{"formula": "Al2Au2Eu", "sg": "P4/nmm, No. 129", "xc": "PBEsol", "resistivity at 300 K with current parallel to a [micro-ohm cm]": 23, "ρ (I ∥ c) at 300 K [micro-ohm cm]": 54}
{"formula": "CaFeO3", "sg": "Pnma, No. 62", "xc": "PBEsol", "resistivity at 300 K with current parallel to a [micro-ohm cm]": 33, "ρ (I ∥ b) at 300 K [micro-ohm cm]": 32, "ρ (I ∥ c) at 300 K [micro-ohm cm]": 34}
{"formula": "Ca2Pt3Zn", "sg": "R-3m, No. 166", "xc": "PBEsol + spin-orbit coupling", "resistivity at 300 K with current parallel to a [micro-ohm cm]": 24, "ρ (I ∥ c) at 300 K [micro-ohm cm]": 12}
{"formula": "Fe3Sc2Si", "sg": "P63/mmc, No. 194", "xc": "PBEsol", "resistivity at 300 K with current parallel to a [micro-ohm cm]": 69, "ρ (I ∥ c) at 300 K [micro-ohm cm]": 62}
{"formula": "Ge2LaPt", "sg": "Cmcm, No. 63", "xc": "r2SCAN", "resistivity at 300 K with current parallel to a [micro-ohm cm]": 22, "ρ (I ∥ b) at 300 K [micro-ohm cm]": 61, "ρ (I ∥ c) at 300 K [micro-ohm cm]": 25}
{"formula": "D023 MnPd3", "sg": "I4/mmm", "xc": "PBEsol", "resistivity at 300 K with current parallel to a [micro-ohm cm]": 12, "ρ (I ∥ c) at 300 K [micro-ohm cm]": 55}
{"formula": "InLa2Ni2", "sg": "P4/mbm, No. 127", "experimental value": "resistivity = 63 μΩ cm (tetragonal Mo2FeB2 type, single crystal, along c, 300 K, electrical transport)", "xc": "r2SCAN", "resistivity at 300 K with current parallel to a [micro-ohm cm]": 76, "ρ (I ∥ c) at 300 K [micro-ohm cm]": 53}
{"formula": "CuFeSb", "sg": "P4/nmm, No. 129", "xc": "PBEsol", "resistivity at 300 K with current parallel to a [micro-ohm cm]": 20, "ρ (I ∥ c) at 300 K [micro-ohm cm]": 23}
{"formula": "Ca2InN", "sg": "Cmcm, No. 63", "xc": "r2SCAN", "resistivity at 300 K with current parallel to a [micro-ohm cm]": 66, "ρ (I ∥ b) at 300 K [micro-ohm cm]": 3000, "ρ (I ∥ c) at 300 K [micro-ohm cm]": 73}
{"formula": "YNi3Ga2", "sg": "P6/mmm", "xc": "r2SCAN", "resistivity at 300 K with current parallel to a [micro-ohm cm]": 81, "ρ (I ∥ c) at 300 K [micro-ohm cm]": 9.0}
{"formula": "ZrPtAl", "sg": "P-62c", "xc": "PBEsol + spin-orbit coupling", "resistivity at 300 K with current parallel to a [micro-ohm cm]": 420, "ρ (I ∥ c) at 300 K [micro-ohm cm]": 68}
{"formula": "In2Mg5", "sg": "Ibam, No. 72", "xc": "r2SCAN", "resistivity at 300 K with current parallel to a [micro-ohm cm]": 17, "ρ (I ∥ b) at 300 K [micro-ohm cm]": 14, "ρ (I ∥ c) at 300 K [micro-ohm cm]": 16}
{"formula": "AlC2SZr4", "sg": "P-6m2, No. 187", "xc": "r2SCAN", "resistivity at 300 K with current parallel to a [micro-ohm cm]": 21, "ρ (I ∥ c) at 300 K [micro-ohm cm]": 56}
{"formula": "LuSn2Zn", "sg": "P4/nmm, No. 129", "xc": "PBEsol + spin-orbit coupling", "resistivity at 300 K with current parallel to a [micro-ohm cm]": 21, "ρ (I ∥ c) at 300 K [micro-ohm cm]": 36}
{"formula": "CaHg2", "sg": "P6/mmm, No. 191", "xc": "r2SCAN", "resistivity at 300 K with current parallel to a [micro-ohm cm]": 29, "ρ (I ∥ c) at 300 K [micro-ohm cm]": 18}
{"formula": "BErNi4", "sg": "P6/mmm, No. 191", "xc": "r2SCAN", "resistivity at 300 K with current parallel to a [micro-ohm cm]": 29, "ρ (I ∥ c) at 300 K [micro-ohm cm]": 10}
{"formula": "CaGe2Ni2", "sg": "I4/mmm, No. 139", "xc": "r2SCAN", "resistivity at 300 K with current parallel to a [micro-ohm cm]": 19, "ρ (I ∥ c) at 300 K [micro-ohm cm]": 16}
{"formula": "Sc5MgZn6", "sg": "Immm", "xc": "r2SCAN", "resistivity at 300 K with current parallel to a [micro-ohm cm]": 30, "ρ (I ∥ b) at 300 K [micro-ohm cm]": 45, "ρ (I ∥ c) at 300 K [micro-ohm cm]": 29}
{"formula": "β-Ge2Mo", "sg": "I4/mmm, No. 139", "experimental value": "Ge2Mo (phase not stated): resistivity = 153 μΩ cm", "xc": "r2SCAN", "resistivity at 300 K with current parallel to a [micro-ohm cm]": 33, "ρ (I ∥ c) at 300 K [micro-ohm cm]": 20}
{"formula": "N4Y3Zr", "sg": "Cmmm, No. 65", "xc": "r2SCAN", "resistivity at 300 K with current parallel to a [micro-ohm cm]": 16, "ρ (I ∥ b) at 300 K [micro-ohm cm]": 17, "ρ (I ∥ c) at 300 K [micro-ohm cm]": 17}
{"formula": "omega-phase Zr", "experimental value": "Zr (P63/mmc): resistivity = 42.1 μΩ cm (polycrystal, 293 K, handbook value); Zr (α, hcp, P63/mmc): resistivity = 41 μΩ cm (298 K)", "xc": "r2SCAN", "resistivity at 300 K with current parallel to a [micro-ohm cm]": 42, "ρ (I ∥ c) at 300 K [micro-ohm cm]": 39}
{"formula": "Cu6Zn", "sg": "R-3", "xc": "r2SCAN", "resistivity at 300 K with current parallel to a [micro-ohm cm]": 2.3, "ρ (I ∥ c) at 300 K [micro-ohm cm]": 2.4}
{"formula": "AlC2Hf4S", "sg": "P-6m2, No. 187", "xc": "r2SCAN", "resistivity at 300 K with current parallel to a [micro-ohm cm]": 16, "ρ (I ∥ c) at 300 K [micro-ohm cm]": 41}
{"formula": "Pt2Te3", "sg": "R-3m, No. 166", "xc": "r2SCAN", "resistivity at 300 K with current parallel to a [micro-ohm cm]": 20, "ρ (I ∥ c) at 300 K [micro-ohm cm]": 76}
{"formula": "Al2GeMn3", "sg": "Cmmm, No. 65", "xc": "PBEsol", "resistivity at 300 K with current parallel to a [micro-ohm cm]": 54, "ρ (I ∥ b) at 300 K [micro-ohm cm]": 44, "ρ (I ∥ c) at 300 K [micro-ohm cm]": 33}
{"formula": "AuMg2Rh", "sg": "P4/mmm, No. 123", "xc": "PBEsol + spin-orbit coupling", "resistivity at 300 K with current parallel to a [micro-ohm cm]": 7.8, "ρ (I ∥ c) at 300 K [micro-ohm cm]": 7.2}
{"formula": "B11 ZrAg", "sg": "P4/nmm", "xc": "r2SCAN", "resistivity at 300 K with current parallel to a [micro-ohm cm]": 15, "ρ (I ∥ c) at 300 K [micro-ohm cm]": 18}
{"formula": "GaHf2Sb3", "sg": "P-4m2, No. 115", "xc": "r2SCAN", "resistivity at 300 K with current parallel to a [micro-ohm cm]": 21, "ρ (I ∥ c) at 300 K [micro-ohm cm]": 110}
{"formula": "Ca2Ir3Zr", "sg": "P63/mmc, No. 194", "xc": "PBEsol + spin-orbit coupling", "resistivity at 300 K with current parallel to a [micro-ohm cm]": 170, "ρ (I ∥ c) at 300 K [micro-ohm cm]": 190}
{"formula": "LaPdHg", "sg": "P-62m", "xc": "PBEsol + spin-orbit coupling", "resistivity at 300 K with current parallel to a [micro-ohm cm]": 73, "ρ (I ∥ c) at 300 K [micro-ohm cm]": 32}
{"formula": "As2CaNi2", "sg": "I4/mmm, No. 139", "xc": "r2SCAN", "resistivity at 300 K with current parallel to a [micro-ohm cm]": 33, "ρ (I ∥ c) at 300 K [micro-ohm cm]": 17}
{"formula": "CeCo4B4-type B4Rh4Y", "xc": "r2SCAN", "resistivity at 300 K with current parallel to a [micro-ohm cm]": 66, "ρ (I ∥ c) at 300 K [micro-ohm cm]": 99}